First-principles data

When CrLiCs₂Br₆ (P3̄m1, trigonal) (spin spiral, turn angle 120°) is calculated with DFT-HSE06, the magnetization M is 0.0 μB/atom.
We ran DFT-PBEsol on NpSbS (P4/nmm) and found that its bulk modulus is 84 GPa.
We ran mBEEF on CoCu3Al6 (P3m1) and found that its calculated VBM–CBM gap is 0.0 eV.
We ran DFT-r2SCAN on Ge₂Sn₂STe₃ (Pmmm, orthorhombic) and found that its heat of formation is -0.1 eV per atom.
We ran DFT-PBEsol on AlTiN₂ (P3m1, trigonal) and found that its calculated VBM–CBM gap is 0.0 eV.
Experiment gives CoFeTiSi (F-43m) a saturation moment per atom of 0.3108 μB (magnetometry). When CoFeTiSi (P4₂22, tetragonal) is calculated with HLE17 (remark: doubtful), the magnetization M is 0.3 μB/atom.
We ran PET-OMAD-S (machine-learned potential) on Zn4Ag4Bi3Sb (I4mm) and found that its heat of formation is 0.1 eV per atom.
When C₂H₆Hg (P2₁/c, monoclinic) (under 1 GPa pressure) is calculated with r2SCAN+D3(BJ), the average electron effective mass is 0.81 mₑ.
When CoNi2Pb (P4/mmm) is calculated with DFT (LDA), the magnetization M is 0.3 μB/atom.
When Bi7SbSe12 (Pm) is calculated with rev-vdW-DF2, the calculated smallest direct gap is 0.873 eV.
When SnZr₃N (Cmcm, orthorhombic) (in the unit cell of Ti₃SnN) is calculated with MACE-MPA-0 (machine-learned potential), the bulk modulus is 303 GPa.
Measurements on SnCu3 (Pmmn) find a volume of 14.05 Å³/atom (diffraction). When ε-SnCu₃ (Pmmn, orthorhombic) is calculated with DFT-r2SCAN, the atomic volume is 14 Å3/atom.
We ran PET-OMAD-S (machine-learned potential) on Pd5GeP (P4/mmm) (on the lattice of Pd5SnP) and found that its bulk modulus is 140 GPa.
When BiO2 (C2/c) (+3% biaxial strain in the (100) plane) is calculated with DFT-PBEsol (remark: doubtful: two programs disagree under PBEsol), the ΔE vs. the undeformed cell is 12.33 meV/atom.
We ran DFT (LDA) on PtHfS₃Te (P3m1, trigonal) and found that its power reflection coefficient at 589 nm is 39.49 %, its refractive index at a wavelength of 589 nm is 3.638, its extinction coefficient κ (λ = 589 nm) is 1.594, its refractive index at a wavelength of 193 nm is 1.926 and its extinction coefficient κ (λ = 193 nm) is 2.028.
When W3Mo4 (Fmm2) (at 2 GPa) is calculated with DFT-r2SCAN, the atomic volume is 16 Å3/atom.
When Zn₆S₂Te₃Se (P1, triclinic) (under 2 GPa pressure) is calculated with DFT-HSE06, the calculated VBM–CBM gap is 2.3 eV.
When Hf₃MgN₄ (I4/mmm, tetragonal) (uniaxial strain ε = +1.5% along [001]) is calculated with DFT-PBEsol, the D(E) averaged from about 0.2 eV below to about 0.2 eV above EF is 0.195 states/eV per atom, the ΔE vs. the undeformed cell is 3.585 meV/atom and the uniaxial stress (tension positive) is 6.847 GPa.
When IrCs₂F₅ (P4/mmm, tetragonal) is calculated with DFT (LDA) (remark: doubtful: it includes the strain energy of another functional's geometry), the heat of formation is -2.4 eV per atom.
When GaAlNi₃Ta (P4mm, tetragonal) is calculated with DFT (LDA), the calculated VBM–CBM gap is 0.0 eV.
We ran DFT-r2SCAN on Al₄V₂Y (I4/mmm, tetragonal) and found that its calculated VBM–CBM gap is 0.0 eV.
When Mn₂GeSe₄ (I4̄2m, tetragonal) (uniaxial strain ∥ [001]: -2.4%, transverse dimensions constant) is calculated with MACE-MPA-0 (machine-learned potential), the ΔE vs. the undeformed cell is 1.971 meV/atom and the uniaxial stress (tension positive) is -1.002 GPa.
We ran DFT-HSE06 on BiIn₅Au₆ (R32, rhombohedral) (uniaxial strain ε = +3% along [11̄00]) and found that its calculated VBM–CBM gap is 0.0 eV.
We ran DFT-r2SCAN on SnCd₂Pb₂S₅ (I4mm, tetragonal) and found that its direction-averaged hole mass mh (harmonic mean) is 0.271 mₑ.